- CoNi2Si6 (space group P-3m1), -3% biaxial strain in the (0001) plane: PBEsol lattice constant a 3.651 Å, lattice constant c 9.500 Å, density 5.221 g/cm³, mean distance to the nearest neighbour 2.262 Å, shortest distance from Co to its first shell of neighbours 2.252 Å, longest distance from Co to its first shell of neighbours 2.278 Å
- PbGe2Se3 (space group P-3m1, trigonal): PET-MAD-S 1.6 (machine-learned potential) lowest optical phonon at the zone centre (negative if imaginary) -80.86 cm⁻¹
- AlGa2In2As5 (space group Cm, monoclinic): MACE-MPA-0 (machine-learned potential) volume 25.9 Å³/atom
- Ga2CS (space group R3m, rhombohedral): PBE (remark: doubtful) static dielectric constant 13.1
- V4GaS8 (space group F-43m), +1.2% uniaxial strain along [001]: PBE largest spin moment on one atom 1.210 μB, energy relative to the unstrained cell 0.739 meV/atom, uniaxial stress, positive in tension 1.158 GPa [expt.: unstrained V4GaS8 (rhombohedral lacunar spinel, R3m): ordered moment 0.22 μB (for V, 1.5 K, powder neutron diffraction)]
- T2-V5B2Si, +1% biaxial strain in the (001) plane: TPSS density of states within about 0.4 eV of the Fermi level 0.485 states/eV per atom
- Ga4Sb3As (space group P-43m, cubic): PBE lattice constant a 6.102 Å, density 5.255 g/cm³, mean distance to the nearest neighbour 2.597 Å
- ZrWSe4 (space group P3m1, trigonal): rSCAN calculated band gap 0.00 eV
- Al4PAs3 (space group P-43m, cubic): GFN1-xTB (tight binding) bulk modulus 69 GPa
- ruthenium oxide (space group I4_1/amd, tetragonal): PBEsol density 6.221 g/cm³, mean distance to the nearest neighbour 1.961 Å, lattice constant a 3.808 Å, lattice constant c 9.799 Å, shortest distance from Ru to another atom 1.961 Å [expt.: RuO2 (tetragonal, P42/mnm): density 6.97 g/cm³ (relative density)]
- HfTiSe2Te2, sheet: PBEsol (remark: doubtful) work function 5.04 eV
- L12 Ni3Pt: SevenNet-l3i5 (machine-learned potential) bulk modulus 212 GPa
- calcium telluride (space group Fm-3m, cubic), on the lattice of PbTe: PBE mean distance to the nearest neighbour 3.277 Å, mean distance from the Ca site to its 6 nearest neighbours 3.277 Å
- HfSeO, nanosheet, +0.5% biaxial strain in its plane: r2SCAN calculated smallest direct gap 2.101 eV
- Mg3N2O8 (space group P2_1/c, monoclinic), -2% uniaxial strain along [001]: PET-OMAD-S (machine-learned potential) energy relative to the unstrained cell 1.381 meV/atom, uniaxial stress, positive in tension -2.099 GPa
- RbH8InN4 (space group P4/n, tetragonal): PBE0@PBE calculated smallest direct gap 4.776 eV